Task: estimate the PBEsol result for Cs2LiInCl6 (P4/mmm) (-0.8% biaxial strain in the (001) plane).
Answer: lattice constant a 5.099 Å, lattice constant c 10.63 Å, density 3.606 g/cm³, mean distance to the nearest neighbour 2.681 Å, shortest distance from In to its first shell of neighbours 2.412 Å and longest distance from In to its first shell of neighbours 2.550 Å

Task: estimate the LDA result for antiperovskite Ca3PbO (Pm-3m) (at 2 GPa).
Answer: computed band gap 0.00 eV

Task: estimate the LDA result for orthorhombic I (Fmmm) (pressure: 2 GPa).
Answer: volume 34.4 Å³ per atom
In experiments on I (Cmce) at ambient pressure, the volume is 41.15 Å³/atom (100 K, diffraction).

Task: estimate the PET-MAD-S 1.6 (machine-learned potential) result for monoclinic indium gallium aluminum nitride (In$_4$GaAlN$_6$) (Cm) (-1.2% axial strain in the [100] direction).
Answer: energy relative to the unstrained cell 1.354 meV/atom and uniaxial stress, positive in tension -2.500 GPa

Q: What does PBE+D3(BJ) give for orthorhombic zirconium tungsten molybdenum sulfide (ZrWMo$_2$S$_8$) (Pmm2) (uniaxially strained by +2% along [100], zero transverse strain)?
A: The mean distance to the nearest neighbour is 2.429 Å, the shortest distance from S to its first shell of neighbours is 2.415 Å and the longest distance from S to its first shell of neighbours is 2.562 Å.

Task: estimate the PET-OMat-S (machine-learned potential) result for monoclinic yttrium scandium nitride (YScN$_2$) (C2/m).
Answer: formation energy -1.83 eV per atom

Task: estimate the r²SCAN+rVV10 result for Mg2CuZnO4 (P4/mmm) (on the lattice of Mg2CdZnO4) (remark: doubtful).
Answer: spin polarisation near the Fermi level -0.28 %

Task: estimate the r2SCAN result for orthorhombic titanium vanadium silicide (TiVSi$_4$) (F222) (remark: doubtful: it includes the strain energy of another functional's geometry).
Answer: formation energy -0.47 eV per atom

Task: estimate the PET-OMAD-S (machine-learned potential) result for monoclinic WSiC$_2$ (Cm) (uniaxially strained by +1% along [100], zero transverse strain).
Answer: energy relative to the unstrained cell 1.320 meV/atom and uniaxial stress, positive in tension 3.672 GPa

Task: estimate the r2SCAN result for simple cubic Bi.
Answer: volume 34.5 Å³ per atom
When Bi (R-3m) is measured, the volume is 35.39 Å³/atom (diffraction).

Q: What does PBEsol give for cubic LaSnAlTiO$_6$ (F$\bar{4}$3m)?
A: The formation energy is -2.88 eV per atom.

Task: estimate the SCAN result for tetragonal lead hafnium titanium oxide (Pb$_2$HfTiO$_6$) (P4mm).
Answer: hole mass (harmonic mean over directions) 0.524 m_e